Calculations on monoclinic ordered Ag2PbSi0.5Ge0.5S4 (space group C2, #5) with PBEsol yield an atomic volume of 23.2 Å³/atom. Calculations on trigonal InGaBP3 (space group P3m1, #156) with PET-OMat-S (machine-learned potential) yield an atomic volume of 19.4 Å³/atom. Experimentally, Bi2Se3 (R-3m) has a volume of 28.38 Å³/atom (diffraction). Calculations on rhombohedral Bi2Se3 (space group R-3m, #166) with MACE-MPA-0+D3(BJ) (machine-learned potential) yield an atomic volume of 28.3 Å³/atom. With PBEsol, we obtain for orthorhombic ordered Sn0.25Si0.5Ge0.25O2 (space group Pmmm, #47) an atomic volume of 9.4 Å³/atom. With PET-OMat-S (machine-learned potential), we obtain for orthorhombic MnVP2 (space group Pmn21, #31) an atomic volume of 12.8 Å³/atom. With vdW-DF-C09, we obtain for hexagonal ZnAg3 (space group P63/mmc, #194) an atomic volume of 15.9 Å³/atom. Calculations on wurtzite GaSb (space group P63mc, #186) with PET-OMat-S+D3(BJ) (machine-learned potential) yield an atomic volume of 28.8 Å³/atom. In the lab, GeTe (Fm-3m) shows a volume of 27.16 Å³/atom (diffraction). Calculations on α-GeTe (space group R3m, #160) with PBE yield an atomic volume of 27.9 Å³/atom. Calculations on orthorhombic ZrTiN (space group Cmmm, #65) with SevenNet-l3i5 (machine-learned potential) yield an atomic volume of 14.4 Å³/atom. Calculations on inverse perovskite Sc3AlC with MACE-MPA-0 (machine-learned potential) yield an atomic volume of 18.2 Å³/atom. Calculations on monoclinic ordered HgS0.5Se0.5 (space group Cm, #8) with PBEsol yield an atomic volume of 27.2 Å³/atom. With PBE, we obtain for monoclinic ordered In0.5Ga0.5P (space group Cm, #8) an atomic volume of 23.5 Å³/atom. Calculations on monoclinic ordered Hf0.5Ti0.5Si4C5 (space group Cm, #8) with GFN1-xTB (tight binding) yield an atomic volume of 11.7 Å³/atom. With MACE-MPA-0 (machine-learned potential), we obtain for monoclinic Ge2ScSbTe5 (space group Cm, #8) an atomic volume of 31.4 Å³/atom. Calculations on cubic ordered Cs1.5Rb0.5O (space group Pn-3m, #224) with PBEsol yield an atomic volume of 28.6 Å³/atom. Calculations on monoclinic KNa2N9 (space group C2/m, #12) with LDA yield an atomic volume of 14.4 Å³/atom.